tetragonal silver mercury indium telluride AgHg2InTe4 (P-42m)
functional: HSEsol
formation energy: -0.32 eV atom⁻¹

Ti2SnO4 (P21)
functional: r²SCAN+U+rVV10
formation energy: -2.79 eV atom⁻¹

trigonal La2Pt5Bi intermetallic (P-3m1)
functional: r2SCAN
formation energy: -0.86 eV atom⁻¹

monoclinic bismuth manganese oxide Bi2Mn4O9 (C2/c)
functional: HSE06
formation energy: -1.60 eV atom⁻¹

tetragonal Ti2Hf2ScAuBa6O18 (I4/mmm)
functional: r2SCAN
formation energy: -3.12 eV atom⁻¹

tetragonal copper aluminum tin fluoride CuAlSnF7 (P4/nmm)
functional: r²SCAN+rVV10
formation energy: -2.70 eV atom⁻¹

orthorhombic CdTe (cadmium telluride) (Pbca)
functional: HSE06+D3
formation energy: -0.43 eV atom⁻¹
expt.: CdTe (F-43m): formation enthalpy = -101 kJ/mol (at 298 K, by metal solution calorimetry)

tetragonal CrAg intermetallic (P4/nmm)
functional: r2SCAN
formation energy: 0.24 eV atom⁻¹

Ag2ScRuO5 (Pnma)
functional: r2SCAN
formation energy: -1.36 eV atom⁻¹

Fe5N (P-6m2)
functional: r2SCAN
formation energy: 0.13 eV atom⁻¹

orthorhombic yttrium rhodium zinc silicide YRhZnSi (Cmcm)
functional: r2SCAN
formation energy: -0.90 eV atom⁻¹

Mn2SnSiO6 (P-1)
functional: r²SCAN+U+rVV10
formation energy: -2.31 eV atom⁻¹